Simulation summary

Crystal & Space group & measured & Theory & Volume after relaxation with a machine learning potential [Å^3/atom] & Formation energy ΔE_f with structures relaxed and evaluated by a machine-learned interatomic potential [eV per atom] & Energy relative to competing phases from a machine-learning potential at its own optimized geometries [meV atom⁻¹] \\
\hline
MgCoCuZn2As3 & P1 & - & the learned potential PET-OMATPES, at its own relaxed structure and not DFT's & 16.35 & -0.228 & 113 \\
Sb2Te3 & P21/m & Sb2Te3 (R-3m): volume 31.97 Å³/atom (302 K, diffraction); Sb2Te3 (rhombohedral, R-3m): formation enthalpy -56.5 kJ/mol (298 K) & the learned potential PET-MAD, at its own relaxed structure and not DFT's & 35.11 & -0.151 & -41 \\
TiCu2Sb2 & R-3m, #166 & - & the learned potential PET-MAD, at its own relaxed structure and not DFT's & 19.62 & -0.225 & 28 \\
Zr2VSi & P4/mbm & - & the learned potential PET-OMATPES, at its own relaxed structure and not DFT's & 18.09 & -0.427 & 197 \\
Sr2Co3N4 & P4/nmm, #129 & - & the learned potential PET-OMATPES, at its own relaxed structure and not DFT's & 12.94 & -0.234 & 168 \\
NbAu4 & I4/m & - & the learned potential PET-MAD, at its own relaxed structure and not DFT's & 17.56 & -0.034 & 57 \\
Sc2SnS4 & Cmc21 & - & the learned potential PET-MAD, at its own relaxed structure and not DFT's & 22.98 & -1.684 & 28 \\
antimony(III,V) oxide & Cm, #8 & Sb2O4 (cervantite, Pna21): formation enthalpy -907.5 kJ/mol (298.15 K); SbO2 (Pna21): volume 12.90 Å³/atom (diffraction) & the learned potential PET-MAD, at its own relaxed structure and not DFT's & 14.85 & -1.320 & 154 \\
Ba2C3 & Immm, #71 & - & the learned potential PET-MAD, at its own relaxed structure and not DFT's & 23.11 & -0.170 & -59 \\
CoNi2P2 & C2/m, #12 & - & the learned potential PET-OMATPES, at its own relaxed structure and not DFT's & 11.61 & -0.385 & 126 \\
Ca2C3 & C2/m, #12 & - & the learned potential PET-MAD, at its own relaxed structure and not DFT's & 17.35 & -0.207 & 70 \\
Ho2Al & I4/mcm, #140 & - & the learned potential PET-OMat, at its own relaxed structure and not DFT's & 27.71 & -0.200 & 101 \\
hafnium dioxide & Pbcn, #60 & HfO2 (P21/c): volume 11.53 Å³/atom (diffraction); HfO2 (monoclinic, P21/c): formation enthalpy -1144.7 kJ/mol (298 K) & the learned potential PET-MAD, at its own relaxed structure and not DFT's & 12.24 & -3.781 & 29 \\
Cu2Al & P6_222, #180 & Cu2Al (phase not stated): formation enthalpy -16.5 kcal/mol (298 K) & the learned potential PET-MAD, at its own relaxed structure and not DFT's & 12.42 & -0.181 & 45 \\
Ba2CaO3 & Pnma & - & the learned potential PET-MAD, at its own relaxed structure and not DFT's & 20.12 & -2.769 & 164 \\
Fe2Si3 & P-3m1, #164 & - & the learned potential PET-OMATPES, at its own relaxed structure and not DFT's & 11.67 & -0.161 & 105 \\